Computed values

Task: estimate the r2SCAN result for AgPd2Mg (Fm-3m).
Answer: λ 0.106 and electronic mean free path ℓ at 300 K 47.84 nm

Q: What does PBEsol give for W2Cr7V3 (Immm)?
A: The average DOS within approximately ±0.4 eV of the Fermi level is 0.620 states/eV per atom, the isotropic shear modulus μ (Hill approximation) is 116.6 GPa, the E_VRH is 305.5 GPa, the largest normal-mode wavenumber at the simulation cell's Brillouin-zone center is 335.1 cm-1, the energy relative to the composition-weighted average of VW3 and VCr3 in their Fm-3m forms is 20.68 meV per atom and the Poisson's ratio (Voigt–Reuss–Hill average) is 0.309.

Q: What does LAK give for L21 InPd2Mn ((001) in-plane biaxial strain of +0.75%)?
A: The magnetization M is 1.09 μB per atom.

Task: estimate the PBEsol result for AlPtRuMg (F-43m).
Answer: elastic constant C44 109.5 GPa, orientationally averaged unscreened plasma frequency 5.981 eV, ⟨ρλ⟩ (orientational average) 10.78 10⁻¹⁶ Ω m², Poisson's ratio (Voigt–Reuss–Hill average) 0.262, polycrystalline longitudinal sound velocity 5.521 km s⁻¹ and transverse sound velocity v_t of the polycrystalline aggregate 3.134 km s⁻¹

Task: estimate the PBEsol result for Ta2Cr2C3 (C2/m) ((010) in-plane biaxial strain of +2%).
Answer: volume per atom 11.0 Å³ per atom

Q: What does r2SCAN give for Pd3Sr2 (Immm) (remark: without LO-TO splitting)?
A: The highest phonon wavenumber at q = 0 (without LO–TO splitting) is 181 cm-1.

Q: What does PBEsol give for TlCuSe2 (I-42d)?
A: The formation energy per atom is -0.20 eV atom⁻¹.
Experimentally, TlCuSe2 (I-42d) has a formation enthalpy of -97.91 kJ/mol, or -0.2537 eV/atom (298 K, EMF with Cu4RbCl3I2 solid electrolyte).

Q: What does PBEsol give for Pb3Ca2BaS6 (C2/m)?
A: The polycrystalline longitudinal sound velocity is 4.178 km s⁻¹, the transverse sound velocity v_t of the polycrystalline aggregate is 2.347 km s⁻¹ and the elastic-constant Debye temperature T_D is 263.3 K.

Task: estimate the rigid-ion Morse (force field) result for ZnMgO2 (P4/mmm) (uniaxially strained by -1.5% along [110]).
Answer: volume per atom 9.2 Å³ per atom

Q: What does LDA give for Ta5C2Ge2Sn (R3m)?
A: The average DOS within approximately ±0.2 eV of the Fermi level is 0.714 states/eV per atom.

Q: What does PET-OMAD-S (machine-learned potential) give for Mg3RbCsSiAs4 (P2) (under +3% shear between [010] and [100])?
A: The E_strain is 1.881 meV per atom and the shear stress component is 0.721 GPa.

Task: estimate the r2SCAN result for MoAgNi2 (I-4m2).
Answer: ρ_ph(300 K) in the ab plane 22.74 uOhm cm, phonon-induced electrical resistivity in the c direction at 300 K 90.18 uOhm cm, λ 0.355 and electronic mean free path ℓ at 300 K 4.127 nm

Task: estimate the WC result for AlGaCdSSe3 (P1).
Answer: electron band mass 0.18 mₑ

Q: What does PBEsol give for MgTe (F-43m) (+1% uniaxial strain along [001])?
A: The volume per atom is 33.5 Å³ per atom.
Measurements on unstrained MgTe (P63mc) find a volume of 33.00 Å³/atom (diffraction).

Q: What does HSE06 give for PbAgKF6 (P312) (remark: without LO-TO splitting)?
A: The highest phonon wavenumber at q = 0 (without LO–TO splitting) is 514 cm-1.

Task: estimate the r2SCAN result for Hg5Se2Te3 (R3m) (+1.5% uniaxial strain along [1-100], other dimensions held).
Answer: mean nearest-neighbour (NN) spacing 2.766 Å, min. Se–1NN distance 2.680 Å and longest Se–neighbour distance in the first coordination sphere 2.760 Å

Q: What does r2SCAN give for Zn3CaSeTe3 (R3m) ((0001) plane strained biaxially by +1.6%, remaining dimensions unchanged)?
A: The E_strain is 4.814 meV per atom and the average in-plane stress (σ_xx + σ_yy)/2 (tensile > 0) is 1.531 GPa.

Q: What does LDA give for Ge3Si2C (P3m1) (remark: without LO-TO splitting)?
A: The highest phonon wavenumber at q = 0 (without LO–TO splitting) is 762 cm-1.

Q: What does MACE-MPA-0 (machine-learned potential) give for CaMg2BN3 (P6_3/mmc) ((0001) in-plane biaxial strain of -0.5%)?
A: The volume per atom is 14.4 Å³ per atom.

Task: estimate the PBEsol result for rhombohedral cadmium metastannate ((10-10) in-plane biaxial strain of +1.2%) (remark: doubtful).
Answer: direction-averaged optical dielectric constant 5.044 and mean long-wavelength refractive index 2.246

Q: What does PBEsol give for Ag2Na4BrCl5 (Cmmm)?
A: The formation energy per atom is -1.36 eV atom⁻¹.

Task: estimate the BLYP result for AlV2 (Cmcm) (at p = 9 GPa).
Answer: average DOS within approximately ±0.2 eV of the Fermi level 0.903 states/eV per atom

Q: What does PBEsol give for NiFeF6 (R-3)?
A: The magnetization M is 0.25 μB per atom.

Q: What does PBEsol give for CaLaAsTe (R3m)?
A: The electron band mass is 0.33 mₑ.